Computed values

[DFT-r2SCAN] Cu2SnSeS2 in Cmc21: heat of formation = -0.39 eV atom⁻¹
[DFT-r2SCAN] perovskite ScPrO3: heat of formation = -3.77 eV atom⁻¹
[DFT-r2SCAN] Sr3CaRhO6 in R-3c: heat of formation = -2.59 eV atom⁻¹
[r2SCAN+U] V2TiO6 in Cm, no. 8: heat of formation = -2.65 eV atom⁻¹
[r2SCAN+rVV10] SrSb2O4 in C2/m, no. 12: heat of formation = -2.06 eV atom⁻¹
[DFT-r2SCAN] Al2GaN3 in Cm, no. 8: heat of formation = -1.30 eV atom⁻¹
[DFT-r2SCAN] gupeiite (Fe3Si): heat of formation = -0.20 eV atom⁻¹ [experiment: formation enthalpy = -94.1 kJ/mol (298 K)]
[DFT-r2SCAN] double perovskite YNaCs2F6: heat of formation = -3.60 eV atom⁻¹
[DFT-r2SCAN] gamma-CuTi: heat of formation = -0.14 eV atom⁻¹ [experiment: formation enthalpy = -22.25 kJ/mol (calorimetry)]
[r2SCAN+rVV10] AgYBaSe2S in Cmcm, no. 63: heat of formation = -1.87 eV atom⁻¹
[DFT-r2SCAN] YCeAsO2 in I4mm, no. 107: heat of formation = -2.98 eV atom⁻¹
[DFT-r2SCAN] dzharkenite (FeSe2): heat of formation = -0.27 eV atom⁻¹ [experiment: FeSe2 (Pnnm): formation enthalpy = -108.7 kJ/mol (powder, 298.15 K, assessed thermochemical data)]
[DFT-r2SCAN] Al3O3N in Pnma, no. 62: heat of formation = -2.77 eV atom⁻¹
[DFT-r2SCAN] SnZnMgO4 in Imma, no. 74: heat of formation = -2.13 eV atom⁻¹
[r2SCAN+U] VB2O4 in C2/c, no. 15: heat of formation = -2.55 eV atom⁻¹
[DFT-r2SCAN] AgGeF5 in C2/c, no. 15: heat of formation = -2.25 eV atom⁻¹